Calculations on europium iron garnet (Eu$_{3}$Fe$_{5}$O$_{12}$) with r2SCANh yield an energy of formation of -2.40 eV per atom.
With G0W0@r2SCAN, we obtain for InP (based on the r²SCAN-rVV10 crystal structure) a calculated band gap of 1.45 eV. As measured, it has a band gap of 1.35 eV (sphalerite, at Γ).
Calculations on Ba$_{3}$P$_{3}$O$_{10}$Cl (#29) (single point on the r2SCAN geometry) with DD-r2SCANH with spin-orbit coupling yield a calculated least direct gap of 9.11 eV.
Calculations on calcite-type FeBO3 (R-3c) with HSE06+D3 (remark: D3 may have made this false; without LO-TO splitting) yield a top optical phonon of 1258 cm⁻¹.
With HISS, we obtain for Zn$_{3}$In$_{2}$S$_{6}$ (#156) (based on the r²SCAN-rVV10 crystal structure) a calculated least direct gap of 1.06 eV. Experimentally, it has a band gap of 2.8 eV (optical absorption).
With G0W0@HSE06, we obtain for galena (PbS) (based on the r²SCAN-rVV10 crystal structure) a calculated least direct gap of 1.00 eV. In experiments on it, the smallest direct gap is 0.41 eV (rocksalt, 300 K, direct).
With AM05, we obtain for Na2CdGe2Se6 (Cc) a volume of 28.3 Å³ per atom. In experiments on it, the volume is 27.11 Å³/atom (296 K, diffraction).
With r2SCANh, we obtain for monoclinic double perovskite Sr$_{2}$YbNbO$_{6}$ a calculated least direct gap of 3.57 eV.
Calculations on Li$_{2}$SO$_{4}$·H$_{2}$O (#4) with vdW-DF-cx yield a calculated band gap of 5.89 eV.
Calculations on Ni2SiO4 (Fd-3m) with r2SCAN0 yield a lattice constant a of 8.006 Å. Experiment gives it a = 8.042 Å (spinel, X-ray powder diffraction).
With PBE+D3, we obtain for cubic Y$_{2}$O$_{3}$ an elastic constant C33 of 213 GPa, an elastic constant C44 of 70.8 GPa and an elastic constant C66 of 70.8 GPa. When it is measured, the C44 is 67 GPa (cubic, single crystal, 298 K).
Calculations on kesterite Cu$_{2}$ZnSnS$_{4}$ with AM05 yield a lattice constant a of 5.385 Å and a lattice constant c of 10.777 Å. Experimentally, it has a = 5.434, c = 10.838 Å (single crystal, off-stoichiometric, Cu/(Zn+Sn)=0.99, Zn/Sn=0.90).
Calculations on OsGe$_{2}$ (#12) with HSE06, corrected for spin-orbit coupling yield a calculated band gap of 0.26 eV.
With PBE+D3, we obtain for W$_{18}$O$_{49}$ (#10) a net moment of 0.00 μB per atom.
With G0W0@r2SCAN, we obtain for paraelectric SbSI (#62) (based on the r²SCAN-rVV10 crystal structure) a calculated band gap of 2.48 eV. As measured, it has a band gap of 1.89 eV (paraelectric orthorhombic Pnma, single crystal, 300 K, optical absorption spectroscopy).
Calculations on Al$_{2}$SiO$_{4}$(OH)$_{2}$ (#62) with r2SCAN0 yield a calculated band gap of 9.00 eV.
With vdW-DF-cx, we obtain for antimonselite (Sb$_{2}$Se$_{3}$) a lattice constant a of 11.736 Å, a lattice constant b of 3.994 Å and a lattice constant c of 11.387 Å. Experimentally, it has a = 11.68 Å (300 K, on the paper's own axes).
Calculations on KEuSiS$_{4}$ (#4) with vdW-DF3-opt2 yield a lattice constant a of 6.508 Å, a lattice constant b of 6.488 Å, a lattice constant c of 8.560 Å and a cell angle β of 108.05 degrees.
With rVV10, we obtain for La$_{3}$Si$_{2}$ (#127) an energy of formation of -0.58 eV per atom.
With revPBE+D3, we obtain for Ba$_{4}$Ge$_{3}$S$_{9}$Cl$_{2}$ (#173) an energy of formation of -1.49 eV per atom.
Calculations on RbPb$_{2}$Br$_{5}$ (#140) with r2SCAN+rVV10 yield a volume of 31.7 Å³ per atom. In the lab, it shows a volume of 32.05 Å³/atom (diffraction).
Calculations on PrB$_{6}$ (#221) with B3LYP yield a volume of 10.2 Å³ per atom. When PrB6 (Pm-3m) is measured, the volume is 10.00 Å³/atom (diffraction).
Calculations on CrBr3 (R-3) with r2SCAN+D3 (remark: D3 may have made this false) yield a spin moment of Cr of 2.85 μB. Experiment gives it an ordered moment of 2.74 μB (rhombohedral layered, for Cr, 6 K, neutron powder diffraction).
Calculations on CuAl2-type FeGe$_{2}$ with DFT (PBEsol) yield a lattice constant a of 5.822 Å and a lattice constant c of 4.876 Å. When it is measured, a = 5.9, c = 4.94 Å (tetragonal).
With revPBE, we obtain for RbFeMo2O8 (P-3m1) (remark: the highest of several in any direction) a LO phonon at Γ of 922 cm⁻¹.
Calculations on zircon-type ScPO$_{4}$ with r2SCAN0 yield a volume of 10.3 Å³ per atom. Measurements on ScPO4 (I41/amd) find a volume of 10.50 Å³/atom (diffraction).
With RPBE, we obtain for 3R-CuAlO$_{2}$ a lattice constant a of 2.910 Å and a lattice constant c of 17.247 Å. Experiment gives it a = 2.854, c = 16.926 Å (delafossite, single crystal, hexagonal setting, single-crystal X-ray diffraction).
Calculations on full-Heusler Co$_{2}$FeGa with PBE+D3 yield an energy of formation of -0.26 eV per atom. Measurements on it find a formation enthalpy of -103.2 kJ/mol (powder, 298 K, high-temperature direct synthesis calorimetry).
Calculations on sillenite Bi$_{12}$SiO$_{20}$ (single point on the r2SCAN geometry) with HSE06 hybrid DFT yield a calculated least direct gap of 3.92 eV.
With r2SCANh, we obtain for CuSiO3·H2O (R-3) an elastic constant C33 of 181 GPa, an elastic constant C44 of 45.9 GPa and an elastic constant C66 of 44.0 GPa.
Calculations on CaZn$_{2}$N$_{2}$ (#164) with HSE06+D3 yield a lattice constant a of 3.407 Å and a lattice constant c of 5.893 Å. In the lab, it shows a = 3.464, c = 6.01 Å (powder X-ray diffraction).
Calculations on Ba$_{2}$GdInSe$_{5}$ (#36) with HSE06+D3 yield a spin moment of Gd of 7.00 μB.